Within HSE06 hybrid DFT, chalcopyrite CuInS2 (I-42d) is found to have a cell volume per atom of 21.5 Å³/atom. Experiment gives CuInS2 (I-42d) a volume of 21.04 Å³/atom (diffraction).

Within r2SCAN+SOC, LuPd (P21/m) is found to have a computed band-gap energy of 0.00 eV.

Pt2Mo-type VNi2 (No. 71) (under biaxial strain of -1.6% in the (010) plane) was studied in PBEsol+DMFT, where its maximum dynamically screened moment of a d shell in the paramagnetic state equals 0.205 Bohr magnetons, its largest instantaneous d-shell magnetic moment equals 1.891 Bohr magnetons and its mass enhancement m*/m equals 1.388.

Within PBEsol+SOC, Co7Ga (No. 225) is found to have a magnetic moment of 1.30 μB per atom.

K5AuI2Br2 (Cm) was studied in GGA-PBEsol, where its effective mass of electrons equals 0.89 m₀.

CoAl4 (I4/mmm) (+1.12% shear strain between [110] and [001]) was studied in GGA-PBEsol, where its EPC constant λ equals 0.327 and its electronic MFP λe (T = 300 K) equals 12.59 nm.

ordered Hf1.5Ti0.5Rh (No. 123) was studied in rev-vdW-DF2, where its computed band-gap energy equals 0.00 eV.

Within r2SCAN+D4, γ-InSe (under biaxial strain of -3% in the (0001) plane) is found to have a cell volume per atom of 28.7 Å³/atom.